Computed values

CoFe2Ni5 (Cmmm) by MEAM (force field) → G_VRH 86.21 GPa, E_Hill 225.2 GPa, VRH Poisson's ratio 0.306, polycrystalline longitudinal elastic wave velocity vl 6.001 km/s, transverse wave speed cT in a polycrystalline solid 3.174 km/s, Debye temperature from elastic constants 471.3 K
LuZnPO (R-3m), uniaxial strain ε = -2.4% along [0001] by MACE-MPA-0 (machine-learned potential) → volume 15.8 Å3/atom
Mg3Hg3Se5Te (P3m1), at the lattice parameters of Cd3Hg3Se5Te by SG4 → elastic tensor component C44 12.28 GPa, VRH Poisson's ratio 0.341, polycrystalline longitudinal elastic wave velocity vl 3.213 km/s, transverse wave speed cT in a polycrystalline solid 1.580 km/s, Debye temperature from elastic constants 170.8 K
β-KrF2, at 2 GPa by HSE06+BSE → binding energy Eb of the lowest-energy direct exciton 4.337 eV, E_opt (first bright exciton) 4.566 eV
Hf2TiSe3Te3 (P3m1) by rev-vdW-DF2 (remark: doubtful) → reflectance at 589 nm 42.46 %, Im(ñ) at 589 nm 2.158
MoPd2 (Immm) by r2SCAN+D3(BJ) → formation energy per atom -0.09 eV per atom
Ga2Si2O7 (C2/m), uniaxial strain ε = -1.2% along [001] by PBEsol → volume 10.4 Å3/atom
Ir4Al5Ge (Cmmm) by PBEsol → volume 14.1 Å3/atom
EuPt5 (P6/mmm) by PBEsol → formation energy per atom -0.59 eV per atom
Pb2Si2CGe3 (Cmm2), at the lattice parameters of Sn2Si2CGe3 by SOGGA → density of states N(E) averaged over approximately EF ± 0.2 eV 0.301 states/eV per atom
YLuAl2O6 (P4/mmm) by HSE06 → formation energy per atom -3.29 eV per atom
In2PbCl2Br2 (C2/m), -1.2% biaxial strain in the (001) plane by r2SCAN+rVV10 → volume 32.8 Å3/atom
ScZr2Au3Al3 (Amm2), +2% biaxial strain in the (001) plane by r2SCAN-L → volume 18.9 Å3/atom
TiWS2Se2 (P-3m1) by HSE06+D3(BJ) → computed band gap 0.00 eV
PtCuO2 (R-3m) by PBEsol → formation energy per atom -0.53 eV per atom
Pt5Sn2 (P4/mmm), uniaxial strain ε = +2% along [110] by PBEsol → density of states N(E) averaged over approximately EF ± 0.2 eV 0.208 states/eV per atom, E(ε) − E(0) 4.146 meV atom⁻¹, uniaxial stress (tension positive) 3.528 GPa
FeCoSe (P-3m1) by HSE06+D3(BJ) → net magnetic moment μ 1.67 Bohr magnetons per atom
MgSnN2 (Cm) by PBEsol → Debye temperature from elastic constants 468.1 K
Sc2HfIn (P4/mmm) by HSE06 → formation energy per atom -0.27 eV per atom
NaGaCl3Br (Cm), -3.6% strain along [010], no Poisson relaxation by r2SCAN → CBM effective mass 0.65 m_e
In3GaAl2As6 (Cm), +2.4% biaxial strain in the (001) plane by AM05 → computed lowest direct band-gap energy E_dir 0.173 eV
In2Ga3Al3P8 (P3m1) by r2SCAN → formation energy per atom -0.53 eV per atom
Ba2YZrO6 (C2/m), at 5 GPa by r2SCAN → volume 15.3 Å3/atom
Ga2AlPAs2 (Imm2) by LDA → computed lowest direct band-gap energy E_dir 1.145 eV
LaGe4C4 (P-6m2) by HSEsol → density of states N(E) averaged over approximately EF ± 0.2 eV 0.306 states/eV per atom
CClN (I4mm), at 1.5 GPa by SevenNet-0+D3(BJ) (machine-learned potential) → volume 18.7 Å3/atom; vs lab value: CClN (Pmmn) at ambient pressure: volume 21.63 Å³/atom (diffraction)
La6InSn2 (P-62m) by vdW-DF3-opt1 → density of states N(E) averaged over approximately EF ± 0.2 eV 1.478 states/eV per atom
SrCaO2 (R-3m), (0001) plane strained biaxially by -1% by HSE06 → computed band gap 4.93 eV
Cd3Zn2Te5 (I-4m2) by Stillinger-Weber (force field) (remark: without LO-TO splitting) → top zone-centre optical mode 259 cm-1
B8 BeSe, at 4 GPa by PBEsol → harmonic average of the effective mass of holes over crystal directions 0.389 m_e
BaCaAl4O8 (Pm), (100) plane strained biaxially by -0.75% by HSE06 → maximum distance from Ca to its first-shell neighbors 2.933 Å, out-of-plane strain normal to (100) 0.407 %
NiRe2O8 (P-3), spiral magnetic structure, 120° turn angle by HSE06 → maximum atom-resolved spin moment 1.745 μ_B, total energy relative to the ferromagnetically initialised calculation -0.423 meV per Ni atom